DFT results

BeCl$_4$Tl$_2$ (P2$_1$/m) / hybrid DFT (HSE06) / minimum direct CB1–CB2 splitting near the CBM (HSE06, up to 5 eV) 0.13 eV
Cu$_2$GdNbO$_8$Sr$_2$ (I4/mcm) / PBEsol+U, on the structure from r2SCAN+U, of the electrons alone, at long wavelengths / birefringence 0.431 / n 2.550
Fe$_2$LuO$_6$Sc (P3) / hybrid DFT (HSE06) / theoretical E$_g$^dir 3.05 eV; vs lab value: Lu0.5Sc0.5FeO3 (alloy, hexagonal, P63cm): band gap = 1.75 eV (300 K, UV-Vis absorption)
IrLaMg$_3$(011) slab (P2$_1$/m) / DFT (r2SCAN) / work function φ 3.01 eV
Nd2RhAg (P21/m), (10-1) surface / DFT (r2SCAN) / specific surface energy 0.91 J/m2
MgPt7Ge2 (I4/mmm) / DFT (r2SCAN) / net magnetic moment μ 0.00 μ_B/atom
GeIn$_3$Sr$_4$ (Pmm2) / DFT (r2SCAN) / net transport spin polarization along the majority-spin direction 0.00 % / smallest unscreened plasma frequency for any polarisation direction 0.48 eV / maximum plasma frequency over all directions 1.93 eV / ρλ 89.2 10⁻¹⁶ Ω m² / best-axis ρλ product 50.1 10⁻¹⁶ Ω m² / (ρλ)_max (worst axis) 421.0 10⁻¹⁶ Ω m²
BeSb$_4$Sn$_2$Zn (I-4) / hybrid DFT (HSE06) / theoretical energy gap 0.70 eV
OZnZr$_6$(1-11) slab (P-1) / DFT (r2SCAN) / work function φ 3.67 eV
AlB$_2$O$_6$Sc (R-3) / r2SCAN with independent particles and HSE06's gap, at 589 nm / birefringence at 589 nm (if below the direct band gap) 0.053 / n at 589 nm (for ħω < direct E$_g$) 1.79
In$_2$Mn$_2$O$_7$ (Fd-3m) / r2SCAN+rVV10 with independent particles and HSE06's gap, where absorption reaches 1 per μm (remark: by direct transitions alone, 0.99 eV above the indirect gap) / photon energy at which the absorption coefficient reaches 1 μm⁻¹ 3.66 eV
In$_2$MgS$_4$ (P4$_1$22) / r2SCAN+rVV10 / bulk modulus B$_0$ 77 GPa
Cu$_2$GeSe$_4$Sr (Ama2) / phonons at Γ and the response to a field (r2SCAN) / static permittivity entered in the AMSET transport calculation 12.2 / effective polar optical phonon energy 20 meV
AlTc$_2$ (I4/mmm), wavelength: 350, thickness: 10 / DFT-PBEsol / minimum ħω_p over polarizations 4.31 eV / principal plasma energy ratio ħω_p,mid/ħω_p,max 1 / optical reflectance for 350 nm light 67 % / localized surface plasmon resonance quality factor −ε$_1$/ε$_2$ at 350 nm 0.40 / CIELAB lightness 80 / colour coordinate a* 1
AsEr$_3$S$_2$ (Immm) / DFT (r2SCAN) / calculated density 8.31 g/cm³ / energy relative to competing phases 2 meV per atom / DOS(E$_F$) 0.35 per eV per atom
Y2Au2Sn (P42/mnm) / DFT (r2SCAN) / net magnetic moment μ 0.00 μ_B/atom
ordered MgSn$_{0.5}$Ge$_{0.5}$P$_2$ (I-4) / a calculation of effective masses (r2SCAN on HSE06's structure, without spin-orbit coupling) / energy of the lowest opposite-spin conduction state above the conduction band minimum 0.00 eV / energy separation to the next conduction band at the CBM 0.32 eV / smallest separation ΔE$_{min}$ to the next band for near-edge hole states 0.05 eV / effective hole mass m$_h$* along the direction of smallest mass 0.52 m_e / maximum eigenvalue of the hole effective-mass tensor 0.68 m_e / abs(E$_v$↑ − E$_v$↓) 0.00 eV
LiN (Immm) / MS2 / mean atomic volume 8.9 A^3/atom
EuGaSn (P6$_3$/mmc) / DFT (r2SCAN) / absolute ratio of negative- to positive-Grüneisen mode contributions to thermal expansion at 300 K, calculated with r²SCAN 0.00 % / mean linear thermal expansion coefficient at 300 K within the full quasi-harmonic approximation (r2SCAN) 15.4 ppm/K / Young's modulus times the square of the r2SCAN mean linear thermal expansion coefficient at 300 K 16.6 J/(m³ K²)
HInO$_2$ (Pmn2$_1$) / AMSET without the carriers' screening of phonons (r2SCAN's bands fitted to HSE06's, with spin-orbit coupling) / Fröhlich scattering fraction for holes in the impurity-free crystal at 600 K 93 % / p-type power factor anisotropy at 600 K (AMSET, best-axis peak over worst-axis value at the same doping) 1.5 / maximum p-type power factor along the best axis at 600 K from AMSET 5.1 μW/(cm K²) / electrical conductivity σ computed with AMSET for 10¹⁹ cm⁻³ hole doping at 600 K 1 S/cm / AMSET carrier mobility at a p-type doping level of 10¹⁹ cm⁻³ and T = 600 K 1 cm2/V·s
Ru$_2$Tc (Cmcm) / G0W0 from r2SCAN / hot-electron lifetime at 2 eV (G0W0) 7.5 fs / G₀W₀ IMFP for 2 eV electrons 2.5 nm / G₀W₀ IMFP for 5 eV electrons 2.01 nm / hot-hole lifetime at 2 eV (G0W0) 7.0 fs / hot-hole inelastic mean free path λ$_h$ at 2 eV from one-shot GW 2.4 nm
CdCu$_2$GeSTe$_3$ (Cm) / r2SCANh / theoretical energy gap 0.78 eV
antifluorite GeMg$_2$ / DFT (r2SCAN) / calculated density 3.14 g/cm³ / energy relative to competing phases -103 meV per atom / cohesive energy E$_c$ 2.79 eV/atom; vs lab value: density = 3.08 g/cm³ (antifluorite)
Cu$_9$In$_{11}$Se$_{20}$(130) slab (I-4) / r2SCAN+rVV10 / specific surface energy 0.45 J/m2
ordered Hf$_{0.5}$Ti$_{0.5}$O$_2$ (P2$_1$2$_1$2) / DFT (r2SCAN) / maximum directional lattice thermal conductivity at 300 K from the Boltzmann transport equation with r2SCAN 6.30 W/m·K
GeMn$_6$N$_2$Zn (P4/mmm) / DFT (r2SCAN) / bulk modulus B$_0$ 109 GPa
SnTeZr (P4/nmm) / DFT (r2SCAN) / principal plasma energy ratio ħω_p,mid/ħω_p,max 1 / solar-weighted absorptance of a planar surface 52 % / visible light transmittance of a film 200 nm thick 0.00 % / localized surface plasmon resonance quality factor −ε$_1$/ε$_2$ at 555 nm 0.00 / optical reflectance for 555 nm light 49 % / variation of reflectance R with polarisation at 555 nm 2 points
O$_7$Si$_2$Ti$_2$ (C2/m) / r2SCANh / net magnetic moment μ 0.00 μ_B/atom
Ba$_2$BrSb (R-3m) / r2SCAN+rVV10 / G-modulus 14 GPa / Young modulus 36 GPa
Ag$_4$Ba$_4$Si$_2$Te$_9$ (Pbam) / r2SCAN+rVV10 / mean atomic volume 31.8 A^3/atom
As$_3$Sr$_2$Zn$_2$(10-1) slab (C2/m) / DFT (r2SCAN) / specific surface energy 0.61 J/m2
LiO$_6$ReSr$_2$ (I4/m) / r2SCAN+rVV10 / bulk modulus B$_0$ 104 GPa